DFT results

r2SCAN gives CaFe2Al2B (P4/mmm) a largest spin moment within a sphere of 1.84 μB and a best other order less best altermagnet of -137 meV per magnetic atom.
r²SCAN+rVV10 predicts that Tl4Y3NpS8 (R-3m, No. 166) has a largest spin moment within a sphere of 3.58 μB.
r2SCAN gives Bi2MnRhO8 (Cmmm) a largest spin moment within a sphere of 2.72 μB.
r²SCAN+U gives Cu2V2O7 (copper divanadate) (C2/m, No. 12) a largest spin moment within a sphere of 0.71 μB. In the lab, Cu2V2O7 (Fdd2) shows an ordered moment of 0.84 μB (for Cu, 5 K, neutron powder diffraction).
r²SCAN+U gives Na2Mn(CO3)2 (R-3, No. 148) a largest spin moment within a sphere of 4.28 μB.
r²SCAN+U gives NaCaMn2(HPO4)2(PO4) (C2/c) a largest spin moment within a sphere of 4.27 μB and a best other order less best altermagnet of -4.5 meV per magnetic atom.
r2SCAN predicts that Zr3FeGe3 (C2/m, No. 12) has a largest spin moment within a sphere of 2.25 μB.
r2SCAN predicts that CaRuBO5 (C2/c, No. 15) has a largest spin moment within a sphere of 1.27 μB and a best other order less best altermagnet of -33 meV per magnetic atom.
r2SCAN gives ZrCoSn (P-62m) a largest spin moment within a sphere of 1.33 μB, a mean spin splitting in the top 1 eV of filled states of 0.010 eV, a mean spin splitting in the bottom 1 eV of empty states of 0.015 eV, a largest spin polarisation of a current of 0.0 % and a best other order less best altermagnet of 30 meV per magnetic atom.
r2SCAN predicts that Sc3CoZn (Fmmm, No. 69) has a largest spin moment within a sphere of 0.55 μB.
r²SCAN+U predicts that RbCuFe(PO4)2 (P21/c, No. 14) has a largest spin moment within a sphere of 4.03 μB and a best other order less best altermagnet of -5.1 meV per magnetic atom.
r²SCAN+U gives Ba2CrO4 (P21/c, No. 14) a largest spin moment within a sphere of 1.48 μB and a best other order less best altermagnet of -0.5 meV per magnetic atom.
r²SCAN+U predicts that MgTiO(BO3) (Pmc21, No. 26) has a largest spin moment within a sphere of 0.69 μB and a best other order less best altermagnet of -21 meV per magnetic atom.
r2SCAN predicts that Mn8Fe3N8 (C2/m, No. 12) has a largest spin moment within a sphere of 3.26 μB.
r2SCAN predicts that HfMn2Pd8 (C2/m) has a largest spin moment within a sphere of 4.15 μB.
r2SCAN predicts that Gd(SeO3)Cl (Pnma, No. 62) has a largest spin moment within a sphere of 6.85 μB, a mean spin splitting in the top 1 eV of filled states of 0.007 eV, a mean spin splitting in the bottom 1 eV of empty states of 0.004 eV and a best other order less best altermagnet of 0.0 meV per magnetic atom.
r²SCAN+U gives stoiberite (Cu5V2O10) a largest spin moment within a sphere of 0.70 μB and a best other order less best altermagnet of -1.3 meV per magnetic atom.
r2SCAN gives Ti5TaIn2 (I4/mmm, No. 139) a largest spin moment within a sphere of 1.05 μB.
r²SCAN+U predicts that layered LiCrO2 (R-3m) has a largest spin moment within a sphere of 2.41 μB. When it is measured, the ordered moment is 2.68 μB (for Cr, neutron diffraction).
r2SCAN gives Zr4Co2In3Ga2 (P2/m, No. 10) a largest spin moment within a sphere of 1.02 μB.
r2SCAN predicts that MnRh3Al4 (Pmmm, No. 47) has a largest spin moment within a sphere of 3.14 μB.
r2SCAN predicts that MnCN2 (R-3m) has a largest spin moment within a sphere of 4.19 μB.
r²SCAN+rVV10 predicts that half-Heusler YbPdBi has a largest spin moment within a sphere of 0.44 μB.
r2SCAN gives Ce3AgS6 (Cmc21, No. 36) a largest spin moment within a sphere of 0.57 μB, a mean spin splitting in the top 1 eV of filled states of 0.003 eV, a mean spin splitting in the bottom 1 eV of empty states of 0.004 eV and a best other order less best altermagnet of 0.0 meV per magnetic atom.
r2SCAN gives FrGd2F7 (Cmmm, No. 65) a largest spin moment within a sphere of 6.85 μB.
r2SCAN predicts that MnPd4Sn (C2/m) has a largest spin moment within a sphere of 4.17 μB.
r2SCAN gives VPt9Zn2 (P4/mmm, No. 123) a largest spin moment within a sphere of 1.12 μB.
r2SCAN predicts that Mn12Ge4N3 (P4/m, No. 83) has a largest spin moment within a sphere of 3.48 μB, a mean spin splitting in the top 1 eV of filled states of 0.086 eV, a mean spin splitting in the bottom 1 eV of empty states of 0.069 eV, a largest spin polarisation of a current of 23 % and a best other order less best altermagnet of 1.1 meV per magnetic atom.
r2SCAN predicts that Ti8VSn2 (Immm, No. 71) has a largest spin moment within a sphere of 1.27 μB.
r²SCAN+U predicts that double perovskite Ba2CoMoO6 has a largest spin moment within a sphere of 2.64 μB. In experiments on Ba2CoMoO6 (Fm-3m), the ordered moment is 2 μB (for Co, 4 K, neutron diffraction).
r2SCAN gives CaV2Al4 (I4/mmm, No. 139) a largest spin moment within a sphere of 2.00 μB.
r²SCAN+U predicts that Cs2InPu3O12 (C2/m, No. 12) has a largest spin moment within a sphere of 2.55 μB.